DFT results

Task: estimate the HSE06+D3 result for CuAlSiTe4 (space group #82).
Answer: volume 27.2 Å³ per atom

Q: What does HSE give for elpasolite Cs2LiLuCl6?
A: The volume is 28.9 Å³ per atom.

Task: estimate the r²SCAN+U result for GeVO(PO4) (space group #2).
Answer: volume 12.5 Å³ per atom

Task: estimate the r²SCANh result for Ag4BiIn3(SeO4)8 (space group #12).
Answer: volume 14.9 Å³ per atom

Task: estimate the r²SCAN result for Mg2CdSeS2 (space group Cmc21).
Answer: volume 24.6 Å³ per atom

Task: estimate the r²SCAN+rVV10 result for Au8Sn3 (space group #12).
Answer: volume 19.8 Å³ per atom

Task: estimate the r²SCAN result for Pt5Cu6 (space group R-3m).
Answer: volume 13.5 Å³ per atom

Task: estimate the HSEsol result for chalcopyrite BeSiAs2 (space group #122).
Answer: volume 18.5 Å³ per atom

Q: What does r²SCAN give for Hf3SiN2 (space group P63/mmc)?
A: The volume is 13.7 Å³ per atom.

Q: What does r²SCAN+rVV10 give for Sr7Bi3O2 (space group #139)?
A: The volume is 29.6 Å³ per atom.

Task: estimate the vdW-DF3-opt2 result for Bi2OSe2 (space group P4/nmm).
Answer: volume 24.2 Å³ per atom

Task: estimate the r²SCAN result for TaCu3 (space group #221).
Answer: volume 13.4 Å³ per atom

Q: What does r²SCAN0 give for Zr15SnO32 (space group #1)?
A: The volume is 11.1 Å³ per atom.

Q: What does GGA-PBEsol give for Zr2AlN (space group #194)?
A: The volume is 16.1 Å³ per atom.

Q: What does r²SCAN give for NdRh2Si2 (space group #139)?
A: The volume is 17.0 Å³ per atom.
When it is measured, the volume is 16.74 Å³/atom (diffraction).

Task: estimate the r²SCAN result for Hf4Ru5In (space group #123).
Answer: volume 16.8 Å³ per atom

Q: What does r²SCAN give for K9Ta10O30 (space group #2)?
A: The volume is 12.9 Å³ per atom.

Task: estimate the r²SCANh result for Zn8O2(BO3)3(OH)3 (space group R32).
Answer: volume 11.9 Å³ per atom

Task: estimate the r²SCAN result for NiSi3P4 (space group #121).
Answer: volume 17.3 Å³ per atom
Experimentally, it has a volume of 17.22 Å³/atom (diffraction).

Task: estimate the r²SCAN result for TbCuOS (space group #129).
Answer: volume 15.2 Å³ per atom

Q: What does HSE give for CuNbO3 (space group #12)?
A: The volume is 14.1 Å³ per atom.
In the lab, it shows a volume of 13.54 Å³/atom (diffraction).

Q: What does r²SCAN give for Y5TiN4 (space group C2/m)?
A: The volume is 16.9 Å³ per atom.

Q: What does r²SCAN give for Fe5Ni7 (space group C2/m)?
A: The volume is 11.1 Å³ per atom.

Q: What does r²SCAN+D4 give for ZnN2H4Te (space group P21)?
A: The volume is 12.9 Å³ per atom.
Experimentally, ZnN2H4Te (P21) has a volume of 13.15 Å³/atom (293 K, diffraction).